DFT results

According to PBE, Al substituting for In (4-fold site) in tetragonal InTe (I4/mcm) (1 in 16) has a unit-cell parameter a of 8.617 Å, a c-axis lattice parameter of 7.176 Å, a mean dopant–neighbour distance over the 4 closest atoms of 2.682 Å and a lattice volume change on a per-atom basis of -0.622 %. At the PBEsol level, Ba2O6SnTi (P4/mmm) shows a unit-cell parameter a of 5.723 Å, a c-axis lattice parameter of 4.067 Å, a mass density of 6.697 g/cc, an average nearest-neighbour interatomic distance of 2.166 Å and a mean Ba–neighbor distance (12 nearest neighbors) of 2.867 Å. According to PBE+D3(BJ), the point defect In_Ta in S4TaW (P-6m2) (1 out of 4) has a unit-cell parameter a of 3.257 Å, a c-axis lattice parameter of 12.06 Å, a mean dopant–neighbour distance over the 6 closest atoms of 2.570 Å and a lattice volume change on a per-atom basis of 2.098 %. According to r2SCAN+D3(BJ), the point defect Sb_W (site 2 of 4) in S5Se3W4 (Cm) (with 25% antimony) has a unit-cell parameter a of 25.81 Å, a lattice parameter b of 3.282 Å, a c-axis lattice parameter of 5.866 Å, a mean dopant–neighbour distance over the 6 closest atoms of 2.648 Å and a lattice volume change on a per-atom basis of 6.803 %. At the r2SCAN level, C3HfTa2 (P2/m) shows a unit-cell parameter a of 5.534 Å, a lattice parameter b of 3.192 Å, a c-axis lattice parameter of 7.821 Å and an interaxial angle β in the conventional cell of 90.13 deg. At the r2SCAN level, Ba3HfO9Ti2 (Pmm2) shows a unit-cell parameter a of 4.061 Å, a lattice parameter b of 12.07 Å and a c-axis lattice parameter of 4.131 Å. At the PBEsol level, Ge substituting for Al in Ba2AlTaO6 (P4/mmm) (1 in 4) shows a unit-cell parameter a of 4.020 Å, a c-axis lattice parameter of 7.933 Å, a mean dopant–neighbour distance over the 6 closest atoms of 1.963 Å and a lattice volume change on a per-atom basis of -0.084 %. According to PBE, AuCuSn8 (C222) has a unit-cell parameter a of 6.654 Å, a lattice parameter b of 11.72 Å, a c-axis lattice parameter of 6.535 Å, a mass density of 7.884 g/cc, an average nearest-neighbour interatomic distance of 2.822 Å and a closest atom–atom distance of 2.803 Å. At the rev-vdW-DF2 level, the point defect In_Fe in ferrous telluride (FeTe) (Cmme) ((001)-oriented, in-plane biaxial strain of -2.4%, 1 of 16 sites doped) shows a unit-cell parameter a of 5.061 Å, a lattice parameter b of 5.235 Å, a c-axis lattice parameter of 6.518 Å, a mean dopant–neighbour distance over the 8 closest atoms of 2.702 Å and a lattice volume change on a per-atom basis of 1.659 %. According to PBEsol, wolframite-type scandium orthoniobate has a unit-cell parameter a of 4.805 Å, a lattice parameter b of 5.656 Å, a c-axis lattice parameter of 5.068 Å, a mass density of 4.869 g/cc, an average nearest-neighbour interatomic distance of 1.938 Å and an interaxial angle β in the conventional cell of 91.12 deg. According to PBE+D3(BJ), the point defect Nb_Mo in MoS2Se2Ta (P3m1) (1 out of 4) has a unit-cell parameter a of 3.313 Å, a c-axis lattice parameter of 12.26 Å, a mean dopant–neighbour distance over the 6 closest atoms of 2.514 Å and a lattice volume change on a per-atom basis of 0.876 %. At the LDA level, the point defect N_C (site 3 of 5) in C5Si4Sn (R3m) (1 out of 20) shows a unit-cell parameter a of 3.159 Å, a c-axis lattice parameter of 38.96 Å, a mean dopant–neighbour distance over the 3 closest atoms of 1.932 Å and a lattice volume change on a per-atom basis of -0.148 %. At the PBE level, a (0001)-oriented slab of metallic silver (Ag) (thickness t ≈ 14 Å) shows a unit-cell parameter a of 2.937 Å, an average nearest-neighbour interatomic distance of 2.923 Å and a height difference Δz between the highest and lowest atoms of 11.91 Å. According to PBE+D3(BJ), β-molybdenum(IV) telluride has a unit-cell parameter a of 6.337 Å, a lattice parameter b of 3.469 Å, a c-axis lattice parameter of 13.27 Å and an interaxial angle β in the conventional cell of 94.06 deg. As measured, MoTe2 (P21/m) has a = 6.32, b = 3.469, c = 13.86 Å (1T' monoclinic, single crystal, 300 K, single-crystal X-ray diffraction, on the paper's own axes). At the LDA level, Hf2O8SiSn (I-4m2) shows a unit-cell parameter a of 6.631 Å and a c-axis lattice parameter of 6.323 Å. At the rev-vdW-DF2 level, the point defect As_Se in 2H-tungsten(IV) selenide (1 out of 16) shows a unit-cell parameter a of 3.313 Å, a c-axis lattice parameter of 12.91 Å, a mean dopant–neighbour distance over the 3 closest atoms of 2.538 Å and a lattice volume change on a per-atom basis of -0.770 %. According to PBEsol, the point defect K_Na in rock-salt sodium fluoride (Fm-3m) (1 out of 16) has a unit-cell parameter a of 4.698 Å, a mean dopant–neighbour distance over the 6 closest atoms of 2.477 Å and a lattice volume change on a per-atom basis of 3.409 %. At the PBEsol level, sodium hydride (NaH) (I4/mmm) (at a (001) biaxial strain of +0.5%) shows a unit-cell parameter a of 3.407 Å and a c-axis lattice parameter of 4.757 Å. At the r2SCAN+D3(BJ) level, Hf4S5ClSe2 (P3m1) (middle pair) shows a unit-cell parameter a of 7.269 Å, a c-axis lattice parameter of 12.01 Å and a minimum Cl–Cl separation of 5.106 Å. At the PBE level, P substituting for S (4-fold site) in AgTaS3 (Cmcm) (8.33% P) shows a unit-cell parameter a of 3.366 Å, a lattice parameter b of 14.40 Å, a c-axis lattice parameter of 7.751 Å, a mean dopant–neighbour distance over the 4 closest atoms of 2.495 Å and a lattice volume change on a per-atom basis of -0.558 %. At the PBEsol level, Ge2N8SiSn3 (C2/m) shows a unit-cell parameter a of 10.44 Å, a lattice parameter b of 6.038 Å and a c-axis lattice parameter of 6.093 Å. According to PBEsol, Cu substituting for Sn in a sheet of SnSb2Te4 (1 in 4) has a unit-cell parameter a of 4.261 Å, a height difference Δz between the highest and lowest atoms of 10.91 Å, a mean dopant–neighbour distance over the 6 closest atoms of 2.840 Å and a per-atom area change ΔA/A_0 of -1.323 %. According to PBEsol, hexagonal tungsten mononitride (P-6m2) (at a (0001) biaxial strain of +0.8%) has a unit-cell parameter a of 2.866 Å and a c-axis lattice parameter of 2.867 Å. Experimentally, unstrained WN (simple hexagonal, P-6m2) has a = 2.893, c = 2.826 Å (298 K). At the PBE+D3(BJ) level, the point defect Bi_Ta in S2Se2TaW (P-6m2) (with 11.1% bismuth) shows a unit-cell parameter a of 3.293 Å, a c-axis lattice parameter of 12.49 Å, a mean dopant–neighbour distance over the 6 closest atoms of 2.787 Å and a lattice volume change on a per-atom basis of 1.254 %. According to PBE, an atomically thin sheet of GeHSn has a unit-cell parameter a of 4.363 Å, a lattice parameter b of 7.292 Å and a height difference Δz between the highest and lowest atoms of 8.669 Å. At the PBE level, pre-perovskite lead(II) titanate (I4/m) shows a unit-cell parameter a of 12.70 Å and a c-axis lattice parameter of 3.794 Å. As measured, it has a = 12.385, c = 3.82 Å (293 K, diffraction). At the PBEsol level, IrMo6Pt (Pm-3) shows a unit-cell parameter a of 4.951 Å. At the PBEsol level, GeN2OTi (Cc) shows a unit-cell parameter a of 9.798 Å, a lattice parameter b of 6.001 Å, a c-axis lattice parameter of 5.241 Å, a mass density of 3.546 g/cc, an average nearest-neighbour interatomic distance of 1.802 Å and an interaxial angle β in the conventional cell of 90.03 deg. At the PBE+D3(BJ) level, Br substituting for Se in WSSe (P-6m2) (1 in 8) shows a unit-cell parameter a of 3.205 Å, a c-axis lattice parameter of 12.60 Å, a mean dopant–neighbour distance over the 3 closest atoms of 2.627 Å and a lattice volume change on a per-atom basis of 0.463 %. At the PBE level, AlRu2Ta (P4/mmm) shows a unit-cell parameter a of 3.117 Å, a c-axis lattice parameter of 6.094 Å, a mass density of 11.50 g/cc, an average nearest-neighbour interatomic distance of 2.671 Å and a closest atom–atom distance of 2.662 Å. At the PBE level, the point defect C_N (site 5 of 8) in Ge5N8Si (Pm) (1 out of 16) shows a unit-cell parameter a of 8.020 Å, a lattice parameter b of 3.090 Å, a c-axis lattice parameter of 8.078 Å, a mean dopant–neighbour distance over the 3 closest atoms of 1.898 Å and a lattice volume change on a per-atom basis of 1.091 %. According to r2SCAN, CsSbP2O8 (P-3) has a unit-cell parameter a of 4.846 Å and a c-axis lattice parameter of 9.242 Å. As measured, CsSbP2O8 (P-3) has a = 4.825, c = 9.226 Å (293 K, diffraction).